Calculated properties

tetragonal CuBa₂Tl₂O₆, +1.5% biaxial strain parallel to (100) by PBE => V/N 17 Å^3/atom [experiment: unstrained CuBa2Tl2O6 (Cmce): volume = 15.87 Å³/atom (diffraction)]
3C-SiC in F4̄3m by WC => V/N 11 Å^3/atom [experiment: volume = 10.35 Å³/atom (diffraction)]
SnNbBa₂O₆ in P4/mmm, pressurized to 10 GPa by PBEsol => V/N 13 Å^3/atom
beta-Si₃N₄, +2% biaxial strain parallel to (112̄0) by PBEsol => V/N 11 Å^3/atom [experiment: unstrained Si3N4 (P63/m): volume = 10.42 Å³/atom (diffraction)]
WNb₃HfC₅ in R3m, -1% biaxial strain parallel to (0001) by MACE-MPA-0 (machine-learned potential) => V/N 11 Å^3/atom
cristobalite-type BPO4 in I-4, -1.6% biaxial strain in the (001) plane by MACE-MPA-0+D3(BJ) (machine-learned potential) => V/N 10 Å^3/atom [experiment: unstrained BPO4 (I-4): volume = 10.38 Å³/atom (diffraction)]
Sc2Ge3Te6 in R3m by rev-vdW-DF2 => V/N 28 Å^3/atom
SbTaN₂O in Fmmm by PBE => V/N 13 Å^3/atom
CuMo in P6̄m2 by LDA => V/N 13 Å^3/atom
CoRuMoW in Pmmm by PBEsol => V/N 14 Å^3/atom
Zr₂MgN₃I in P4/mmm by PBEsol => V/N 15 Å^3/atom
VTaSe₅ in Pm by PBE+D3(BJ) => V/N 25 Å^3/atom
Al₆N₅Sb in P3m1 by PET-OMat-S (machine-learned potential) => V/N 13 Å^3/atom
Laves phase Bi₂Cs by r2SCAN+rVV10 => V/N 38 Å^3/atom
rutile-type ZrO2 in P42/mnm, +1.2% biaxial strain in the (100) plane by PET-OMat-S+D3(BJ) (machine-learned potential) => V/N 13 Å^3/atom [experiment: unstrained ZrO2 (P21/c): volume = 11.72 Å³/atom (diffraction)]
TaScO₄ in Cmmm by r2SCAN => V/N 12 Å^3/atom